Simulation summary

Q: What does PBEsol+D3 give for monoclinic PbSnSr2Si (Pm) (in the Sr2SnSiGe lattice)?
A: The DOS within ~0.2 eV of EF is 0.326 states/eV per atom.

Q: What does HISS give for orthorhombic RhTa (Pmma)?
A: The DOS within ~0.2 eV of EF is 0.577 states/eV per atom and the average Fermi velocity is 5.550 10⁵ m/s.

Task: estimate the DFT-LDA result for Ag4IrCu (I422).
Answer: DOS within ~0.2 eV of EF 0.489 states/eV per atom

Q: What does HSE give for tetragonal AlRu3Ti2 (P4/mmm) (+1.2% biaxial strain parallel to (001)) (remark: doubtful)?
A: The DOS within ~0.2 eV of EF is 0.322 states/eV per atom.

Task: estimate the optB88-vdW result for trigonal Au2Ca2AsSb (P3m1).
Answer: DOS within ~0.2 eV of EF 0.075 states/eV per atom

Q: What does r²SCAN give for tetragonal MgNiY2 (P4/mmm) (in the Y2NiZn lattice)?
A: The DOS within ~0.2 eV of EF is 0.632 states/eV per atom, the unscreened plasma energy averaged over polarisation directions is 3.985 eV, the unscreened plasma energy in the basal plane is 4.315 eV, the c-axis Drude plasma frequency is 3.224 eV, the orientationally averaged ρλ figure of merit is 15.02 10⁻¹⁶ Ω m² and the (ρλ)_ab is 13.08 10⁻¹⁶ Ω m².

Q: What does HSE give for hexagonal BP (boron phosphide) (P-6m2)?
A: The DOS within ~0.2 eV of EF is 0.248 states/eV per atom and the average Fermi velocity is 17.96 10⁵ m/s.

Q: What does BEEF-vdW give for cubic Cu3Sc (Fm-3m) (in the ScZn3 lattice)?
A: The DOS within ~0.2 eV of EF is 0.724 states/eV per atom and the average Fermi velocity is 4.749 10⁵ m/s.

Q: What does GGA-PBEsol give for LaY2NO2 (P-3m1) (remark: doubtful: the average over energy may be far from the value at the Fermi level itself, and can even change the other way)?
A: The DOS within ~0.2 eV of EF is 0.258 states/eV per atom.

Task: estimate the r2SCAN+SOC result for orthorhombic VMoC (Cmmm).
Answer: DOS within ~0.2 eV of EF 0.699 states/eV per atom

Q: What does WC give for cubic AgY2Si (Fm-3m) (in the La2AgSi lattice)?
A: The DOS within ~0.2 eV of EF is 0.906 states/eV per atom and the average Fermi velocity is 2.835 10⁵ m/s.

Q: What does r²SCAN give for NbB2 (R-3m)?
A: The DOS within ~0.2 eV of EF is 0.489 states/eV per atom, the average Fermi velocity is 4.978 10⁵ m/s, the Hill-averaged shear modulus GH is 154.0 GPa, the Young's modulus (Voigt–Reuss–Hill average) is 380.4 GPa, the elastic stiffness c11 is 379.1 GPa and the elastic stiffness c12 is 164.0 GPa.
Experimentally, NbB2 (P6/mmm) has a Young's modulus of 539 GPa (powder).

Task: estimate the GGA-PBEsol result for trigonal Al2Pt2LaMg (P-3m1).
Answer: DOS within ~0.2 eV of EF 0.615 states/eV per atom, Hill-averaged shear modulus GH 28.35 GPa, Young's modulus (Voigt–Reuss–Hill average) 77.89 GPa, elastic stiffness c11 185.7 GPa, elastic stiffness c12 96.25 GPa and elastic stiffness c13 70.69 GPa

Q: What does GGA-PBEsol give for tetragonal CdLaHg4 (P4/mmm) (in the Mg4LaCd lattice)?
A: The DOS within ~0.2 eV of EF is 0.481 states/eV per atom.

Q: What does SOGGA give for tetragonal PdHf (P4/nmm)?
A: The DOS within ~0.2 eV of EF is 0.819 states/eV per atom.

Task: estimate the GGA-PBEsol result for tetragonal Ni4Mn3Co (P4/mmm) (remark: not the ground state).
Answer: DOS within ~0.2 eV of EF 1.320 states/eV per atom, spin polarisation of the electronic states near the Fermi level 11.20 % and maximum local spin moment 1.777 μB